Calculated properties

## trigonal NaLiCdO$_{2}$ (sodium lithium cadmium oxide) [P3m1, no. 156]
DFT-r2SCAN results
unit-cell edge length a: 3.383 Å
c-axis length: 6.239 Å
mass density: 4.680 g cm⁻³
average distance from each atom to its closest neighbor: 2.144 Å

## Sc2SiS [R-3m]
DFT-r2SCAN results
unit-cell edge length a: 3.753 Å
c-axis length: 18.97 Å
mass density: 3.231 g cm⁻³
average distance from each atom to its closest neighbor: 2.680 Å

## tetragonal intermetallic LaSc$_{2}$In$_{3}$ [P4/mmm, no. 123]
DFT-r2SCAN results
unit-cell edge length a: 3.652 Å
c-axis length: 11.26 Å
mass density: 6.340 g cm⁻³
average distance from each atom to its closest neighbor: 3.142 Å
mean nearest-neighbour (NN) distance of indium for a coordination number of 13: 3.346 Å

## GaSb (gallium antimonide), +1.2% equibiaxial strain in (111)
DFT-r2SCAN results
unit-cell edge length a: 6.172 Å
mass density: 5.411 g cm⁻³
average distance from each atom to its closest neighbor: 2.658 Å
smallest first-neighbour distance of gallium: 2.658 Å
first-shell Ga bond distance (max.): 2.677 Å
ε$_{zz}$ (z normal to the (111) plane): -0.534 %
measured: unstrained GaSb (cubic, F-43m): density 5.61 g/cm³; unstrained GaSb (sphalerite, F-43m): a = 6.095 Å (298 K)

## tetragonal ScInAl$_{2}$N$_{4}$ (scandium indium aluminum nitride) [P$\bar{4}$m2, no. 115], at 7.5 GPa
DFT-r2SCAN results
unit-cell edge length a: 3.238 Å
c-axis length: 9.236 Å
mass density: 4.627 g cm⁻³
average distance from each atom to its closest neighbor: 1.944 Å
smallest first-neighbour distance of scandium: 2.060 Å
first-shell Sc bond distance (max.): 2.060 Å

## tetragonal ordered AlP$_{0.5}$As$_{0.5}$ [P$\bar{4}$m2, no. 115], under uniaxial strain of +1.2% in the [001] direction
DFT-r2SCAN results
unit-cell edge length a: 3.925 Å
c-axis length: 5.640 Å
mass density: 3.054 g cm⁻³
average distance from each atom to its closest neighbor: 2.403 Å
smallest first-neighbour distance of arsenic: 2.444 Å
first-shell As bond distance (max.): 2.444 Å

## monoclinic intermetallic V$_{3}$Zn$_{6}$Al$_{2}$Ga [C2/m, no. 12], at 4 GPa
DFT-r2SCAN results
unit-cell edge length a: 9.303 Å
length of lattice vector b: 5.275 Å
c-axis length: 6.523 Å
mass density: 6.940 g cm⁻³
average distance from each atom to its closest neighbor: 2.631 Å
smallest first-neighbour distance of gallium: 2.626 Å

## orthorhombic intermetallic NbWMo$_{2}$ [Imm2, no. 44]
DFT-r2SCAN results
unit-cell edge length a: 3.184 Å
length of lattice vector b: 4.504 Å
c-axis length: 9.043 Å
mass density: 12.00 g cm⁻³
average distance from each atom to its closest neighbor: 2.745 Å

## tetragonal Y$_{2}$FeZnC (yttrium iron zinc carbide) [P4/mmm, no. 123], under uniaxial strain of +1.2% in the [110] direction
DFT-r2SCAN results
unit-cell edge length a: 4.970 Å
c-axis length: 3.633 Å
mass density: 5.756 g cm⁻³
average distance from each atom to its closest neighbor: 2.336 Å
smallest first-neighbour distance of iron: 1.816 Å
first-shell Fe bond distance (max.): 1.816 Å

## Al7As2Sb5 [R3m], +1% uniaxial strain along [11-20]
DFT-HSE06 results
unit-cell edge length a: 4.269 Å
c-axis length: 73.05 Å
mass density: 4.068 g cm⁻³
average distance from each atom to its closest neighbor: 2.579 Å
smallest first-neighbour distance of arsenic: 2.470 Å
first-shell As bond distance (max.): 2.578 Å

## orthorhombic intermetallic RuGa$_{2}$ [Fddd, no. 70], at 3 GPa
DFT-r2SCAN results
unit-cell edge length a: 4.700 Å
length of lattice vector b: 8.128 Å
c-axis length: 8.652 Å
mass density: 9.668 g cm⁻³
average distance from each atom to its closest neighbor: 2.548 Å
measured: RuGa2 (orthorhombic TiSi2 type, Fddd): a = 8.19, c = 8.712 Å (ceramic, powder XRD, on the paper's own axes)

## monoclinic In$_{3}$AlSb$_{2}$As$_{2}$ [C2, no. 5]
DFT-HSE06 results
unit-cell edge length a: 13.83 Å
length of lattice vector b: 6.230 Å
c-axis length: 6.223 Å
mass density: 5.283 g cm⁻³
average distance from each atom to its closest neighbor: 2.596 Å
conventional unit cell angle β: 116.3 °

## R-Nb$_{2}$O$_{5}$
DFT-r2SCAN results
unit-cell edge length a: 12.90 Å
length of lattice vector b: 3.824 Å
c-axis length: 3.982 Å
mass density: 4.496 g cm⁻³
conventional unit cell angle β: 90.70 °
first-shell O bond distance (max.): 2.199 Å
measured: Nb2O5 (phase not stated): density 4.55 g/cm³

## tetragonal SrMo$_{2}$Si$_{2}$C [P4/mmm, no. 123]
DFT-r2SCAN results
unit-cell edge length a: 4.213 Å
c-axis length: 5.594 Å
mass density: 5.814 g cm⁻³
average distance from each atom to its closest neighbor: 2.362 Å
mean nearest-neighbour (NN) distance of silicon for a coordination number of 5: 2.590 Å

## rhombohedral AlBAs$_{2}$ [R3m, no. 160], +1% equibiaxial strain in (0001)
DFT-PBEsol results
unit-cell edge length a: 3.714 Å
c-axis length: 18.55 Å
mass density: 4.219 g cm⁻³
average distance from each atom to its closest neighbor: 2.187 Å
smallest first-neighbour distance of aluminum: 2.367 Å
first-shell Al bond distance (max.): 2.466 Å

## orthorhombic intermetallic Au$_{3}$Zn$_{2}$Al [Cmmm, no. 65]
DFT-r2SCAN results
unit-cell edge length a: 4.493 Å
length of lattice vector b: 13.51 Å
c-axis length: 3.113 Å
mass density: 13.16 g cm⁻³
average distance from each atom to its closest neighbor: 2.711 Å
smallest first-neighbour distance of gold: 2.688 Å